Simulation summary

1. rhombohedral AuCo3Ca2 in #166: BLYP DOS near E_F (about ±0.2 eV) 0.821 states/eV per atom, spin polarisation in the vicinity of the Fermi level -54.06 %, highest spin moment of any atom 1.360 Bohr magnetons
2. tetragonal Sn3AuNi4 in #123, keeping the Ni4AuGa3 lattice: PBEsol DOS near E_F (about ±0.2 eV) 0.371 states/eV per atom
3. orthorhombic Au5Nb in #65: PBEsol DOS near E_F (about ±0.2 eV) 0.873 states/eV per atom, G_H 33.62 GPa, Young's modulus (Voigt–Reuss–Hill average) 94.93 GPa, polycrystalline Poisson's ratio ν (Hill average) 0.412, polycrystalline longitudinal sound velocity 3.588 km s⁻¹, polycrystalline transverse sound velocity 1.390 km s⁻¹
4. tetragonal CoNb2 in #140, under biaxial strain of -3% in the (110) plane: PBEsol DOS near E_F (about ±0.2 eV) 0.908 states/eV per atom, E(ε) − E(0) 24.39 meV per atom, mean in-plane stress σ_∥ (positive = tensile) -9.114 GPa
5. monoclinic PtTa5 in #12: PBEsol DOS near E_F (about ±0.2 eV) 0.655 states/eV per atom
6. tetragonal InVZr2 in #123: PBEsol DOS near E_F (about ±0.2 eV) 1.177 states/eV per atom, average electron speed at the Fermi level 2.571 10⁵ m/s, G_H 36.69 GPa, Young's modulus (Voigt–Reuss–Hill average) 99.37 GPa, elastic tensor component C11 158.4 GPa, elastic tensor component C12 97.47 GPa
7. cubic Fe3Ge in #225, uniaxial [111] strain of +2.4%: PBEsol DOS near E_F (about ±0.2 eV) 0.770 states/eV per atom, average electron speed at the Fermi level 2.729 10⁵ m/s, spin polarisation in the vicinity of the Fermi level -20.16 %, highest spin moment of any atom 2.574 Bohr magnetons, E(ε) − E(0) 6.773 meV per atom, σ_uniaxial (tensile > 0) 7.706 GPa; vs lab value: unstrained Fe3Ge (Pm-3m): ordered moment = 2.2 μB (for Fe, by magnetisation measurements)
8. tetragonal PtCaSiGe2 in #107, +2.4% equibiaxial strain in (110), other strain components zero: r2SCAN DOS near E_F (about ±0.2 eV) 0.324 states/eV per atom, E(ε) − E(0) 14.40 meV per atom, mean in-plane stress σ_∥ (positive = tensile) 4.764 GPa
9. trigonal In2Se in #164: HSE03 DOS near E_F (about ±0.2 eV) 0.266 states/eV per atom, average electron speed at the Fermi level 8.265 10⁵ m/s
10. orthorhombic Ga2IrSc in #63, uniaxial [010] strain of +3%: vdW-DF2 DOS near E_F (about ±0.2 eV) 0.723 states/eV per atom, E(ε) − E(0) 3.938 meV per atom, σ_uniaxial (tensile > 0) 2.217 GPa
11. ZrNi5 in Cmmm, -0.8% uniaxial strain along [010]: HISS DOS near E_F (about ±0.2 eV) 0.292 states/eV per atom, E(ε) − E(0) 0.330 meV per atom, σ_uniaxial (tensile > 0) -1.093 GPa
12. LuAuF6 in R-3, on the lattice of YAuF6: PBEsol+U DOS near E_F (about ±0.2 eV) 0.751 states/eV per atom
13. Ga3AlNAs3 in Amm2: PBEsol DOS near E_F (about ±0.2 eV) 0.131 states/eV per atom
14. tetragonal CuO in #131, uniaxial [100] strain of -0.8%: WC DOS near E_F (about ±0.2 eV) 0.547 states/eV per atom, average electron speed at the Fermi level 3.004 10⁵ m/s, E(ε) − E(0) 0.363 meV per atom, σ_uniaxial (tensile > 0) -1.341 GPa
15. hexagonal GaCu2Ti in #194: HSE06 DOS near E_F (about ±0.2 eV) 0.298 states/eV per atom
16. ZnZrNi2 in P4/mmm, on the lattice of MgZrNi2: WC DOS near E_F (about ±0.2 eV) 0.767 states/eV per atom, average electron speed at the Fermi level 3.393 10⁵ m/s
17. Ba2N2F in C2/c, +2% biaxial strain in the (001) plane: r2SCAN DOS near E_F (about ±0.2 eV) 0.364 states/eV per atom, E(ε) − E(0) 2.853 meV per atom, mean in-plane stress σ_∥ (positive = tensile) 1.030 GPa
18. trigonal Ta2TiSi2C5 in #156: r2SCAN DOS near E_F (about ±0.2 eV) 0.328 states/eV per atom
19. trigonal Al2Ta4CN in #164: vdW-DF3-opt1 DOS near E_F (about ±0.2 eV) 0.269 states/eV per atom
20. tetragonal In4PN2Sb in #115: optB88-vdW DOS near E_F (about ±0.2 eV) 0.266 states/eV per atom
21. orthorhombic Al2AgBaSi in #44: HSE06 DOS near E_F (about ±0.2 eV) 0.211 states/eV per atom
22. tetragonal SnTe3 in #123: SCAN (remark: doubtful) DOS near E_F (about ±0.2 eV) 0.497 states/eV per atom, average electron speed at the Fermi level 9.717 10⁵ m/s
23. PdCo2InSb in P3m1: PBEsol DOS near E_F (about ±0.2 eV) 0.759 states/eV per atom, G_H 57.69 GPa, Young's modulus (Voigt–Reuss–Hill average) 153.2 GPa, elastic tensor component C11 236.0 GPa, elastic tensor component C12 142.5 GPa, elastic tensor component C13 81.21 GPa
24. Ca2Pd3Si in R-3m, +2% biaxial strain in the (11-20) plane: WC DOS near E_F (about ±0.2 eV) 0.332 states/eV per atom
25. tetragonal CuPtHfSi2 in #119: WC DOS near E_F (about ±0.2 eV) 0.245 states/eV per atom
26. trigonal Zr2Te in #164: HSE06 DOS near E_F (about ±0.2 eV) 0.292 states/eV per atom, average electron speed at the Fermi level 2.219 10⁵ m/s
27. orthorhombic Hf4CN3 in #47: LAK DOS near E_F (about ±0.2 eV) 0.272 states/eV per atom
28. tetragonal Al3Mn4Si in #123, +2.25% equibiaxial strain in (001), other strain components zero: PBEsol DOS near E_F (about ±0.2 eV) 0.832 states/eV per atom, spin polarisation in the vicinity of the Fermi level -68.51 %, highest spin moment of any atom 2.026 Bohr magnetons, E(ε) − E(0) 13.16 meV per atom, mean in-plane stress σ_∥ (positive = tensile) 7.522 GPa
29. hexagonal Cu5Ni in #187: PBEsol+SOC DOS near E_F (about ±0.2 eV) 0.474 states/eV per atom
30. L12 AgPt3, uniaxial [110] strain of +1%: optB86b-vdW (remark: doubtful) DOS near E_F (about ±0.2 eV) 0.948 states/eV per atom
31. hexagonal Au3Cu2Ca in #191: HSE06 DOS near E_F (about ±0.2 eV) 0.353 states/eV per atom
32. tetragonal AlGa3Ca in #107, keeping the BaGa3Al lattice: r2SCAN DOS near E_F (about ±0.2 eV) 0.267 states/eV per atom, unscreened plasma energy averaged over polarisation directions 5.082 eV, ħω_p,ab 5.626 eV, c-axis unscreened plasma energy 3.766 eV, ρ × λ (directional average) 17.56 10⁻¹⁶ Ω m², basal-plane ρλ 14.86 10⁻¹⁶ Ω m²